Computed values

C5Ge3 [P-43m, cubic] by DFT-PBEsol → mean electron mass 0.35 electron masses
AsClMnPd [P3m1, trigonal], under 4 GPa by MACE-MPA-0 (machine-learned potential) → volume 17.5 Å³ per atom
Ruddlesden-Popper Ba2O4Zr, ε = +3% along [110], all other strain components zero by DFT-PBE → energy relative to the unstrained cell 8.257 meV/atom, uniaxial stress, positive in tension 5.114 GPa
TaWSSe3 [P3m1], +0.75% biaxial strain in the (0001) plane by PBE+D3(BJ) → strain normal to the (0001) plane -0.200 %
CdCu2O4Sn [C2/m, monoclinic], +2% (001) biaxial strain by DFT-PBEsol → volume 14.1 Å³ per atom
LiScS2 [P-6m2] by GW (G0W0 from PBE) → theoretical smallest direct gap 2.534 eV
C2MoSi [P6_3mc, hexagonal] by DFT-PBE → density of states within about 0.2 eV of the Fermi level 0.353 states/eV per atom
WVS2Se2 [P3m1] by PBE+D3(BJ) → net moment 0.13 μB per atom
NiP4Pb3 [I-42m, tetragonal], +2% (100) biaxial strain by MACE-MPA-0 (machine-learned potential) → energy relative to the unstrained cell 1.215 meV/atom, mean in-plane stress, positive in tension 0.397 GPa
beta-Sb2Te3, under 2 GPa by MACE-MPA-0+D3(BJ) (machine-learned potential) → volume 29.1 Å³ per atom [experimental value: Sb2Te3 (R-3m) at ambient pressure: volume 31.97 Å³/atom (302 K, diffraction)]
ScYAl4N6 [Cm] by rev-vdW-DF2 → hole mass (harmonic mean over directions) 1.478 m_e
AsAuCu [P4/nmm, tetragonal] by PET-OMat-S (machine-learned potential) → bulk modulus 101 GPa
Mo3N4Nb [P-6m2, hexagonal], -2% (10-10) biaxial strain by PET-OMat-S (machine-learned potential) → energy relative to the unstrained cell 18.70 meV/atom, mean in-plane stress, positive in tension -14.91 GPa
N2ScTi [R-3m, rhombohedral] by PET-OMat-S (machine-learned potential) → volume 10.4 Å³ per atom
BW2 [Pbcn, orthorhombic] by AM05 → density of states within about 0.4 eV of the Fermi level 0.402 states/eV per atom
high quartz (O2Si), -3% (0001) biaxial strain by LAK → theoretical band gap 5.91 eV [experimental value: unstrained O2Si (α-quartz, P3121): band gap 8.9 eV]
AlO3Sc [Cm, monoclinic] by DFT-PBE (remark: doubtful: it includes the strain energy of another functional's geometry) → energy of formation -3.14 eV per atom
H2NaO3PTe [Cm, monoclinic] by DFT-r2SCAN (remark: doubtful: it includes the strain energy of another functional's geometry) → energy of formation -1.38 eV per atom
Ge4S2SeTe [Cm, monoclinic] by DFT-PBEsol (remark: doubtful: the gap is so narrow that the bands may be inverted) → mean electron mass 0.11 electron masses
B4Fe3Mn [Pm, monoclinic], +1% (001) biaxial strain by DFT-PBEsol → net moment 0.66 μB per atom
α-MgCl2 [R-3m], +3% biaxial strain in the (0001) plane by GW (G0W0 from PBE) → theoretical smallest direct gap 7.703 eV [experimental value: unstrained MgCl2 (R-3m): band gap 9.2 eV]
Hf3O8Zr [Amm2, orthorhombic], +1% [001] uniaxial strain by MACE-MPA-0 (machine-learned potential) → volume 11.5 Å³ per atom
MoN2 [P6_3/mmc, hexagonal] by DFT-PBEsol → density 7.369 g/cm³, mean distance to the nearest neighbour 1.611 Å, lattice constant a 2.892 Å, lattice constant c 7.712 Å, mean distance from the Mo site to its 6 nearest neighbours 2.080 Å
Fe4CoPt3 [I4/mmm], +2.4% biaxial strain in the (001) plane, other dimensions held by DFT-PBE → mean distance to the nearest neighbour 2.661 Å, shortest distance from Co to its first shell of neighbours 2.639 Å, longest distance from Co to its first shell of neighbours 2.759 Å
MoNbS3Se, two-dimensional (2D) nanosheet by PW91 → density of states within about 0.2 eV of the Fermi level 0.578 states/eV per atom
HgSe2Zn [P-4m2, tetragonal] by r2SCAN+D3(BJ) → density 6.888 g/cm³, mean distance to the nearest neighbour 2.506 Å, lattice constant a 4.136 Å, lattice constant c 5.975 Å, shortest distance from Hg to another atom 2.651 Å
SSe3Sn2 [C2/m, monoclinic], -2% (100) biaxial strain by PBE+D3(BJ) → longest distance from Se to its first shell of neighbours 2.709 Å, strain normal to the (100) plane 1.988 %
GeSc3Sn [Pm-3m, cubic] by PBEsol+SOC → theoretical band gap 0.00 eV
Cd2SnSe2Te [I4/mmm] by DFT-PBE → density of states within about 0.2 eV of the Fermi level 0.173 states/eV per atom
MgO2Zn [P3m1, trigonal] by DFT-PBEsol → lattice constant a 3.267 Å, lattice constant c 5.130 Å, density 4.261 g/cm³, mean distance to the nearest neighbour 1.973 Å, shortest distance from O to its first shell of neighbours 1.965 Å, longest distance from O to its first shell of neighbours 1.989 Å
Nb6Zn7 [R-3m, rhombohedral], -3% (0001) biaxial strain by DFT (LDA) → strain normal to the (0001) plane 2.297 %
HgS4Zn3 [P-4m2, tetragonal], biaxially strained by +2.4% in the (001) plane, cell otherwise fixed by DFT-r2SCAN → theoretical smallest direct gap 1.448 eV